DFT results

compound	space group	system	method	remark	result	expt.
Li2SbNbO6	R-3	-	r2SCAN	-	electron effective mass m* 0.73 mₑ	-
Mn2SeTe	P-6m2	+1.2% biaxial strain in the (0001) plane	PBE	-	maximum local spin moment 3.911 Bohr magnetons; strain energy per atom 1.130 meV per atom; ⟨σ$_∥$⟩ (tension positive) 1.018 GPa	-
Na2S	P63/mmc	at 2 GPa	PBEsol+D3(BJ)	-	volume per atom 18 Å³ per atom	Na2S (Fm-3m) at ambient pressure: volume = 23.39 Å³/atom (diffraction)
CdSnGe2O7	C2	-0.8% biaxial strain in the (001) plane	r²SCAN+rVV10	-	directional harmonic mean hole mass ⟨1/m$_h$*⟩⁻¹ 2.281 mₑ; strain energy per atom 1.078 meV per atom; ⟨σ$_∥$⟩ (tension positive) -1.400 GPa	-
γ-magnesium hydride	#60	+1% isotropic strain within the (001) plane	SevenNet-l3i5 (machine-learned potential)	-	volume per atom 10 Å³ per atom	unstrained MgH2 (P42/mnm): volume = 10.27 Å³/atom (diffraction)
westerveldite (iron arsenide)	-	-	LAK	doubtful	mean density of states in a window of roughly ±0.2 eV centred on E$_F$ 0.077 states/eV per atom	-
orthorhombic lead bromide	#62	[100] axis strained uniaxially by -2%	rev-vdW-DF2	-	strain energy per atom 1.009 meV per atom; longitudinal stress in uniaxial tension (+) or compression (−) -0.398 GPa	-
rhombohedral GeCr$_2$SiSe$_6$	#146	-	revPBE	-	magnetic moment per atom 0.6 μ_B/atom	-